First-principles data

Compound & Symmetry & System & Method & Remark & Result & experiment \\
\hline
monoclinic Al5Sb3As2 & Cm, #8 & biaxially strained by +2.25% in the (001) plane, cell otherwise fixed & HSEsol & - & calculated E_g^dir 1.701 eV & - \\
tetragonal SnHf3O8 & I-42m, #121 & under biaxial strain of +2.4% in the (001) plane & hybrid DFT (HSE06) & - & calculated E_g^dir 5.125 eV & - \\
tetragonal Sr2SeTe & P4/mmm, #123 & - & ωB97X & - & calculated E_g^dir 6.988 eV & - \\
monoclinic AlIn3NP3 & Cm, #8 & [001]–[010] shear strain: +1.8% & hybrid DFT (HSE06) & - & calculated E_g^dir 0.181 eV & - \\
tetragonal Sn2SrBaN4 & I-4, #82 & +1% strain applied along the [110] axis & TASK & - & calculated E_g^dir 2.395 eV & - \\
rhombohedral Al3B2N5 & R3m, #160 & - & TASK & - & calculated E_g^dir 5.245 eV & - \\
monoclinic CdAsP & C2, #5 & - & DFT (r2SCAN) & - & calculated E_g^dir 1.425 eV & - \\
monoclinic WO3 & P2_1/c, #14 & - & hybrid DFT (HSE06) & doubtful: the cells may differ in a second way, such as a distortion that only some of them made, so their differences needn't come from the stated change & calculated E_g^dir 2.855 eV & smallest direct gap = 3.5 eV (direct optical gap, photoelectrochemical) \\
Ca2AlGaTa2O10 & C2 & - & HISS+SOC & - & calculated E_g^dir 6.274 eV & - \\
AlB4P3As2 & R3m & - & GFN1-xTB (tight binding) & - & calculated E_g^dir 0.584 eV & - \\
hexagonal ScKO2 & P6_3/mmc, #194 & - & hybrid DFT (HSE06) & - & calculated E_g^dir 6.040 eV & - \\
rhombohedral Zn2KBO3Cl2 & R32, #155 & under biaxial strain of +0.75% in the (0001) plane & hybrid DFT (HSE06) & - & calculated E_g^dir 5.904 eV; strain-induced change in total energy 0.821 meV atom⁻¹; mean biaxial stress (tension positive) 0.825 GPa & - \\
tetragonal Mg5O2Te3 & I-4m2, #119 & - & hybrid DFT (HSE06) & - & calculated E_g^dir 2.257 eV; harmonic average of the effective mass of holes over crystal directions 0.518 m₀; isotropic shear modulus μ (Hill approximation) 14.60 GPa; Young's modulus E in the Hill approximation 40.48 GPa; elastic constant C11 96.40 GPa; elastic constant C12 46.55 GPa & - \\
YCuOSe & P4/nmm & - & revPBE0 & - & calculated E_g^dir 3.193 eV & optical gap = 2.58 eV (polycrystal, bulk) \\
alpha-AlAgO2 & - & at a pressure of 1.5 GPa & hybrid DFT (HSE06) & - & calculated E_g^dir 4.188 eV & - \\
monoclinic WZnO4 & P2/c, #13 & - & evGW0@r2SCAN & - & calculated E_g^dir 4.975 eV & - \\
rhombohedral Sn2SiSe6 & R-3, #148 & - & HSE06+D3(BJ) & - & calculated E_g^dir 1.344 eV & - \\
monoclinic CdPbBaO2Cl2 & Cm, #8 & cell parameters taken from SrPbCdO2Cl2 & mBJ & - & calculated E_g^dir 3.759 eV & - \\
rhombohedral InLaS2 & R-3m, #166 & - & hybrid DFT (HSE06) & - & calculated E_g^dir 2.737 eV; harmonic average of the effective mass of holes over crystal directions 0.347 m₀ & - \\
chalcopyrite ZnGeAs2 & I-42d, #122 & under biaxial strain of +1.2% in the (110) plane & LC-ωPBE & - & calculated E_g^dir 5.608 eV; strain-induced change in total energy 3.639 meV atom⁻¹; mean biaxial stress (tension positive) 2.238 GPa & unstrained ZnGeAs2 (chalcopyrite, I-42d): band gap = 1.15 eV (300 K) \\
B20 RuGe & P213 & +1% uniaxial strain along [111] & evGW@r2SCAN & doubtful & calculated E_g^dir 0.447 eV & unstrained RuGe (B20 cubic, P213): band gap = 0.15 eV (ceramic, electrical resistivity) \\
tetragonal AgH4MoNSe4 & I-4, #82 & - & rVV10 & - & calculated E_g^dir 1.091 eV & - \\
MgBeC4 & Cmmm & - & HSE12 & - & calculated E_g^dir 4.003 eV & - \\
orthorhombic CdS & Pmmn, #59 & - & HISS & - & calculated E_g^dir 2.658 eV & CdS (P63mc): band gap = 2.4 eV (bulk) \\
monoclinic NbLuS4 & P2/c, #13 & - & hybrid DFT (HSE06) & - & calculated E_g^dir 1.554 eV & - \\
tetragonal Ga4NAs2P & I-42m, #121 & - & DD-RSH-CAM+SOC & - & calculated E_g^dir 0.820 eV & - \\
monoclinic CdCa4SrS6 & C2/m, #12 & cell parameters taken from SrCa4CdSe6 & DFT (r2SCAN) & - & calculated E_g^dir 2.678 eV & - \\
rocksaline MoMgN2 & - & [0001] axis strained by +2%, remaining dimensions unchanged & DD-r2SCANH & - & calculated E_g^dir 2.324 eV & - \\
monoclinic AlAsO4 & P2/c, #13 & - & hybrid DFT (HSE06) & - & calculated E_g^dir 4.861 eV; isotropic shear modulus μ (Hill approximation) 158.8 GPa; Young's modulus E in the Hill approximation 393.4 GPa; ν_H 0.239; speed of sound (longitudinal, polycrystalline) 9.385 km s⁻¹; transverse acoustic velocity v_T in polycrystalline form 5.499 km s⁻¹ & - \\
trigonal CdAgLaSb2 & P3m1, #156 & at a pressure of 3 GPa & DFT-PBEsol & doubtful: the gap is so narrow that the bands may be crossed or inverted & calculated E_g^dir 0.681 eV & - \\
trigonal SrBa2As2 & P-3m1, #164 & biaxially strained by +1.5% in the (0001) plane, cell otherwise fixed & DFT (LDA) & - & calculated E_g^dir 0.472 eV & - \\
Pb4MgSe5 & R-3m & - & HSE12 & - & calculated E_g^dir 1.011 eV & - \\